DFT results

When NbMoN2 (space group Pnnm) is calculated with r2SCAN, the formation energy is -0.83 eV/atom.

We ran PBEsol on Os2B3 (space group P63/mmc) and found that its formation energy is -0.27 eV/atom.

When GeAs2STe3 (space group R3m) is calculated with rVV10, the formation energy is -0.08 eV/atom.

When ZrNbAl4 (space group F-43m) is calculated with HSE06 (remark: doubtful: it includes the strain energy of another functional's geometry), the formation energy is -0.48 eV/atom.

We ran HSE06 on KAuTe2 (space group P4/mbm) and found that its formation energy is -0.58 eV/atom.

We ran r2SCAN+SOC on ScZr3 (space group P-6m2) and found that its formation energy is -0.01 eV/atom.

When PdCu2Sn4 (space group R-3m) is calculated with rVV10 (remark: doubtful: it includes the strain energy of another functional's geometry), the formation energy is -0.09 eV/atom.

When KLiZnTe2 (space group P3m1) is calculated with r2SCAN, the formation energy is -0.98 eV/atom.

When La6Zn4AlSi (space group I4/mmm) is calculated with SevenNet-l3i5 (machine-learned potential), the formation energy is -0.38 eV/atom.

When Li8Po3Te (space group Pm-3m) is calculated with PET-MAD-S 1.6 (machine-learned potential), the formation energy is -1.05 eV/atom.

We ran MACE-MPA-0 (machine-learned potential) on La2Co2I (space group P-6m2) and found that its formation energy is -0.68 eV/atom.

When Ta5Cr (space group P-3m1) is calculated with HSE06, the formation energy is 0.23 eV/atom.

When TiTaSi3C5 (space group P3m1) is calculated with LDA, the formation energy is -0.01 eV/atom.

When NiAg4Cu2 (space group I4/mmm) is calculated with vdW-DF-cx (remark: doubtful: it includes the strain energy of another functional's geometry), the formation energy is 0.29 eV/atom.

We ran r2SCAN+rVV10 on Sc4Ru3In (space group P4/mmm) (remark: doubtful: it includes the strain energy of another functional's geometry) and found that its formation energy is -0.59 eV/atom.

We ran LDA on Ba3S2Se (space group P-3m1) and found that its formation energy is -2.18 eV/atom.

When Na2AuCl (space group Fm-3m) is calculated with PET-OMat-S (machine-learned potential), the formation energy is -0.92 eV/atom.

We ran r2SCAN on SrWO4 (space group Cmc21) (remark: doubtful: it includes the strain energy of another functional's geometry) and found that its formation energy is -2.78 eV/atom. Experimentally, SrWO4 (I41/a) has a formation enthalpy of -1639 kJ/mol (298 K, Barin's thermochemical tables).

When scheelite-type PbWO4 (space group I41/a) is calculated with PBEsol, the formation energy is -1.95 eV/atom. Experimentally, it has a formation enthalpy of -1121 kJ/mol (298 K, Kubaschewski's thermochemical tables).

We ran r2SCAN+rVV10 on Pb4Zr3O10 (space group I4/mmm) and found that its formation energy is -2.51 eV/atom.

When Ca2YS3 (space group P-3m1) is calculated with PBEsol, the formation energy is -2.20 eV/atom.

We ran r2SCAN+SOC on Ta3Mo2 (space group I4/mmm) (remark: doubtful: it includes the strain energy of another functional's geometry) and found that its formation energy is -0.17 eV/atom.

We ran LDA on FeGa2S4 (space group P-3m1) and found that its formation energy is -0.73 eV/atom.

We ran r2SCAN-L on Cu3Co (space group Pmmm) and found that its formation energy is 0.13 eV/atom.

When La2ScSnN (space group P4/mmm) is calculated with PET-OMAD-S (machine-learned potential), the formation energy is -1.05 eV/atom.

We ran SCAN on AgAu2Cu5 (space group Cmmm) (remark: doubtful: it includes the strain energy of another functional's geometry) and found that its formation energy is -0.05 eV/atom.

When LiAg2NbSe4 (space group P-42m) is calculated with PET-OMat-S (machine-learned potential), the formation energy is -0.65 eV/atom.

We ran HSE06 on MgZr3As (space group Pm-3m) and found that its formation energy is -0.15 eV/atom.

When MgGa2Se4 (space group P-42m) is calculated with PBEsol, the formation energy is -0.74 eV/atom.

We ran PBEsol on BaPtSe6 (space group P-1) and found that its formation energy is -0.53 eV/atom.

We ran r2SCAN on MgNi2Ga (space group P4/mmm) and found that its formation energy is -0.28 eV/atom.

We ran r2SCAN on WMoRuCo (space group Pmm2) and found that its formation energy is 0.18 eV/atom.